DFT results

Q: What does DFT (r2SCAN) give for Zr₃Cu₄Ga₄ (Immm)?
A: The mean atoms-in-molecules (AIM) basin volume for Zr is 15.1 Å^3, the mean atoms-in-molecules (AIM) basin volume for Cu is 14.5 Å^3 and the mean atoms-in-molecules (AIM) basin volume for Ga is 17.6 Å^3.

Task: estimate the DFT (r2SCAN) result for YAu₂Zn₃ (P6/mmm).
Answer: mean atoms-in-molecules (AIM) basin volume for Y 16.3 Å^3, mean atoms-in-molecules (AIM) basin volume for Au 22.2 Å^3 and mean atoms-in-molecules (AIM) basin volume for Zn 15.6 Å^3

Task: estimate the DFT (r2SCAN) result for TiNiCuIn (F4̄3m) (remark: metallic, and in good metals electrons carry most of the heat).
Answer: B/G 2.87, longitudinal elastic wave velocity (v_l) 5.17 km s⁻¹, S-wave velocity V_S 2.52 km s⁻¹, mean sound velocity v_m 2.83 km s⁻¹, Debye temperature 347 K and glass limit of κ_lat 0.96 W m-1 K-1

Task: estimate the DFT (r2SCAN) result for Zn5GaAl6 (C2/m).
Answer: ε_2^inter(3 eV) 9.8 and ε_2^inter(5 eV) 1.5

Q: What does hybrid DFT (HSE06) give for Ag₂GaTe₃ (Cc)?
A: The calculated band gap with SOC is 0.00 eV.

Task: estimate the r2SCAN+rVV10 result for Rb₂PtBr₂Cl₄ (I4/mmm).
Answer: calculated lowest direct energy gap with spin–orbit effects 1.49 eV

Q: What does DFT (r2SCAN) give for FeCo₂Ni₉ (P4/mmm)?
A: The bare Drude plasma energy is 6.79 eV, the minimum unscreened plasma energy over polarizations is 6.56 eV, the lowest plasmon frequency is 11.50 eV, the −Re(ε)/Im(ε) at a wavelength of 633 nm is 0.47, the solar absorptivity of the opaque material is 29 % and the T_lum (film thickness 10 nm) is 17 %.

Q: What does DFT (r2SCAN) give for KMgH₂F (P4/mmm)?
A: The ΔE_f is -1.41 eV atom⁻¹.

Q: What does r2SCAN+U give for Na₃Cr₂VO₆ (C2/m)?
A: The energy above the convex hull is 4 meV atom⁻¹ and the density is 4.31 g cm⁻³.

Task: estimate the DFT (r2SCAN) result for Mg₂Pd₈Sb (Immm).
Answer: Bader partial charge averaged over Mg sites 1.60 e, Bader partial charge averaged over Pd sites -0.49 e and Bader partial charge averaged over Sb sites 0.74 e

Q: What does DFT (r2SCAN) give for Pt₆TlSn (P4/mmm)?
A: The ΔE_f is -0.24 eV atom⁻¹.

Q: What does r2SCAN+rVV10 give for ScSb₃S₆ (P2₁/m)?
A: The n(Sc 3d) per atom summed over filled states is 1.6, the n(Sb 5s) per atom summed over filled states is 1.8, the band center ε_5s − E_VBM of occupied Sb states is -8.63 eV, the n(Sb 5p) per atom summed over filled states is 2.4, the n(S 3p) per atom summed over filled states is 4.6 and the band center ε_3p − E_VBM of occupied S states is -3.07 eV.

Task: estimate the r2SCAN+rVV10 result for MoBi₂S (C2/m).
Answer: ⟨ε_2^inter⟩ (800–2500 nm) 19

Q: What does DFT (r2SCAN) give for BiNbNiSe₃ (P2₁/m)?
A: The DOS at the Fermi level is 0.38 per eV per atom.

Q: What does r2SCAN with spin–orbit coupling give for Cs₂NaAsBr₆ (Fm3̄m)?
A: The spin splitting ΔE_VB is 0.00 meV, the k-linear spin-splitting coefficient of the valence band is 0.00 eV Å, the conduction-electron spin splitting is 0.00 meV and the conduction-band spin-splitting coefficient α is 0.00 eV Å.

Q: What does hybrid DFT (HSE06) give for gallium monoxide (Imm2)?
A: The calculated direct gap E_g^dir is 2.84 eV and the calculated band gap with SOC is 2.82 eV.

Q: What does DFT (r2SCAN) give for Co₅Al₂GeB₂ (P4/mbm)?
A: The J_s is 0.19 T and the spin polarization ratio at the Fermi level is 39 %.

Task: estimate the r2SCAN+rVV10 result for Tl₃TaSeS₃ (R3m).
Answer: Se-site V_zz -2.64 ×10²¹ V/m², η of the EFG at Se 0.00, S-site V_zz -2.65 ×10²¹ V/m², η of the EFG at S 0.46, S quadrupolar coupling constant C_Q (absolute value) 4.44 MHz and position of the highest-frequency peak in the sulfur NQR spectrum 2.30 MHz

Q: What does DFT (r2SCAN) give for Sc₂Ir₅InB₂ (P4/mbm)?
A: The N_3d(E_F) of Sc in states/(eV·Sc atom) is 0.13, the N_5d(E_F) of Ir in states/(eV·Ir atom) is 0.15, the N_5s(E_F) of In in states/(eV·In atom) is 0.006, the N_5p(E_F) of In in states/(eV·In atom) is 0.064 and the N_2p(E_F) of B in states/(eV·B atom) is 0.070.

Q: What does DFT (r2SCAN) give for PrAgAs2 (Pnma)?
A: The mean atomic volume is 22.3 Å^3/atom.
In experiments on PrAgAs2 (Pnma), the volume is 21.57 Å³/atom (diffraction).

Task: estimate the DFT (r2SCAN) result for Zr₂CoRu (P4/mmm).
Answer: d_NN(Zr–Co) 2.79 Å and d_NN(Zr–Ru) 2.82 Å

Task: estimate the r2SCAN+rVV10 result for Rb₂OsCl₄F₂ (I4/mmm).
Answer: ΔE to next VB (same spin) 0.49 eV

Q: What does DFT (r2SCAN) give for BaCaGa4 (Imm2)?
A: The spectral reflectance R(λ) at 450 nm is 63 %, the spectral reflectance R(λ) at 550 nm is 60 %, the spectral reflectance R(λ) at 633 nm is 57 % and the spectral reflectance R(λ) at 650 nm is 57 %.

Q: What does r2SCAN+rVV10 give for Ba₅O₄ (I4/m)?
A: The ε_2^inter(3 eV) is 2.7 and the ε_2^inter(5 eV) is 2.4.